C20H14N2S6 in P21/c, no. 14 by HSE06+D3(BJ) → computed band gap 1.69 eV
copper scandium aluminum oxide (CuSc2AlO5) in P3m1, no. 156 by B3LYP → computed band gap 1.95 eV
Li3SbS3 in R-3, no. 148 by HSE06 → computed band gap 2.72 eV
cesium manganese chloride (Cs3MnCl5) in I4/mcm, no. 140 by HISS → computed band gap 6.19 eV
Ni2V2O7 in C2/c by WC (remark: not the ground state) → computed band gap 0.26 eV
SrCa3SiGe in Cm, no. 8 by HSE06 → computed band gap 0.82 eV
Cs2AuAs in Cmcm by GW (G0W0 from PBEsol) → computed band gap 1.57 eV
PbHfS3 in Pm-3m by AM05 → computed band gap 0.63 eV
intermetallic Ta3Ir4Co in P4/mmm, no. 123, cell parameters taken from Ta3Ir4Al by PBEsol → computed band gap 0.00 eV
Pb3ZnSTe3 in R3m by r2SCANh → computed band gap 1.39 eV
Cs3SO4H in P-43m, no. 215, +2% strain applied along the [111] axis by DD-PBE0 → computed band gap 5.56 eV
intermetallic PdIn in Pm-3m, no. 221, (111) biaxial strain, ε = +3% by mTASK → computed band gap 0.00 eV; vs measured: unstrained PdIn (B2, Pm-3m): band gap = 0 eV (a metal, no gap)
tungsten sulfide (WS2) in P-6m2, no. 187, under 1.5 GPa by HSE06+D3 → computed band gap 1.86 eV; vs measured: WS2 (P-6m2): optical gap = 2.0 eV (film, 1 layer, photoluminescence)
vanadium gallium boride (V4GaB) in P4/mcc, no. 124 by LDA → computed band gap 0.00 eV
MoNi2 in P6/mmm by TPSS → computed band gap 0.00 eV
vanadium sulfide (V2S3) in R-3c, no. 167 by r2SCAN+SOC → computed band gap 0.00 eV
Zn8SeTe7 in Pmm2, no. 25 by r2SCAN+D4+SOC → computed band gap 1.31 eV
SrTlO6I in P312, no. 149, -3% strain applied along the [1-100] axis by PBEsol → computed band gap 1.69 eV
Cd2Pb3S3Se2 in R-3m, no. 166 by vdW-DF → computed band gap 0.93 eV
LaScOS2 in P4/nmm, no. 129, cell parameters taken from LaScOSe2 by TASK → computed band gap 1.47 eV
orthorhombic KCN in Pmmn, no. 59 by DD-r2SCANH → computed band gap 10.05 eV
LiP3O8 in C2/m by r2SCAN → computed band gap 5.46 eV
intermetallic HfRh in Pmma, no. 51, cell parameters taken from NbRh by HSE06 → computed band gap 0.00 eV; vs measured: unstrained HfRh (phase not stated): band gap = 0 eV (a metal, no gap)
C22H32Se4 in P-1, no. 2, cell parameters taken from C22H32S4 by DD-PBE0 → computed band gap 3.31 eV
dolomite CaMgC2O6, +1.6% axial strain along [11-20] at fixed cross-section by rev-vdW-DF2 → computed band gap 4.98 eV
titanium tantalum tin selenide (TiTa2SnSe8) in P2/m, no. 10 by BEEF-vdW → computed band gap 0.00 eV
intermetallic Co5Ni3Cu2 in Amm2, no. 38 by optPBE-vdW → computed band gap 0.00 eV
aluminum gallium sulfide (AlGaS2) in Cm, no. 8 by HSE06+D3 → computed band gap 2.46 eV
intermetallic Ti10Mn8FeCu in I4/mmm, no. 139 by r2SCAN → computed band gap 0.00 eV
Sr5N2Se2 in C2/m, no. 12, under 6 GPa by N12-SX → computed band gap 1.71 eV
gallium niobium oxide (GaNbO4) in P2/c, no. 13 by B3LYP → computed band gap 4.98 eV
Ti2MoCoIr2Si3 in Amm2, no. 38 by LDA → computed band gap 0.00 eV